Calculated properties

[PBEsol+U] UPTe (P4/nmm): net moment = 0.70 μB per atom [measured: UPTe (I4/mmm): saturation moment per atom 0.4567 μB (5 K, spontaneous moment from easy-axis magnetisation)]
[rev-vdW-DF2] ordered GeS0.4Se1.6 (C2/m), keeping the Sn5S2Se8 lattice: calculated band gap = 0.00 eV
[LDA] Hg3Cd2Te5 (R-3m) (remark: doubtful): density of states within about 0.2 eV of the Fermi level = 0.500 states/eV per atom
[r2SCAN+D3(BJ)] CBr2Se4 (Pna21): volume = 27.0 Å³ per atom [measured: volume 26.82 Å³/atom (diffraction)]
[MACE-MPA-0 (machine-learned potential)] Ta2Mn3Au (P63/mmc): energy of formation = -0.05 eV per atom
[PET-OMat-S (machine-learned potential)] Ta5C3As2 (R-3m): energy of formation = -0.58 eV per atom
[HSE06] Rh8Li3ZnGe4 (I4/mmm): energy of formation = -0.67 eV per atom
[revTPSS] InSbSe2 (P4/mmm) (remark: doubtful: it includes the strain energy of another functional's geometry): energy of formation = -0.25 eV per atom
[r2SCAN] Pt4Ag3Sn (I4/mmm) (remark: doubtful: the k-mesh, or the interpolation on it, may be too coarse): density of states within about 0.2 eV of the Fermi level = 0.328 states/eV per atom
[PET-OMAD-S (machine-learned potential)] Tl4CdHgS4 (P2/m) (remark: without LO-TO splitting): top optical phonon = 359 cm⁻¹
[rev-vdW-DF2] NbCr2Se5S (Cm), ε = +1% along [010], all other strain components zero: density of states within about 0.2 eV of the Fermi level = 0.448 states/eV per atom, spin polarisation near the Fermi level = 30.35 %, largest spin moment on one atom = 2.512 μB, energy relative to the unstrained cell = 0.529 meV/atom, uniaxial stress, positive in tension = 1.116 GPa
[r2SCAN] bismuth trifluoride (P63/mmc), at 2.5 GPa: volume = 12.7 Å³ per atom [measured: BiF3 (Fm-3m) at ambient pressure: volume 12.09 Å³/atom (295 K, diffraction)]
[HSE06+D3] C10H6Cl2N2S2 (P-1), at 1 GPa: longest distance from N to its first shell of neighbours = 1.374 Å, change in volume = -7.569 %
[HSE06] YLuSb (P4/nmm) (remark: doubtful: it includes the strain energy of another functional's geometry): energy of formation = -0.96 eV per atom
[PBEsol] MgAgAlSe3 (Cm), Cm ordered phase, 71% dissimilar pairs (remark: doubtful: it relaxed to a cell whose proportions differ from the given one's by over 8%): volume = 24.8 Å³ per atom
[r2SCAN] Sr12Si3GeO4 (Pm): calculated band gap = 0.60 eV